Calculated properties

DFT-LDA gives Ga4TeSe2S (space group P3m1) (-3.6% biaxial strain in the (0001) plane) a total energy per atom referenced to zero strain of 24.32 meV atom⁻¹ and an average in-plane stress (tensile positive) of -4.805 GPa.
Measurements on unstrained GaAs (phase not stated) find a band gap of 1.43 eV (E0 gap). GW (G0W0 from PBE) predicts that 2H-gallium monoarsenide (-2.25% uniaxial strain parallel to [11-20]) has a theoretical band gap E_g of 1.32 eV.
r²SCAN predicts that orthorhombic lead titanium tin oxide Pb2TiSnO6 (space group Pmm2) (+1% uniaxial strain parallel to [100]) has an atomic volume of 13.3 A^3/atom.
Experimentally, SrTiO3 (I4/mcm) has a = 5.511, c = 7.796 Å (diffraction). Experimentally, SrTiO3 (Pm-3m) has a density of 5.13 g/cm³ (specific gravity). GGA-PBEsol predicts that tetragonal strontium titanium trioxide (space group I4/mcm) has a mass density of 5.152 g/cc, a ⟨d_NN⟩ of 2.089 Å, a lattice constant a of 5.499 Å, a unit-cell edge length c of 7.824 Å and a shortest interatomic distance involving Ti of 1.953 Å.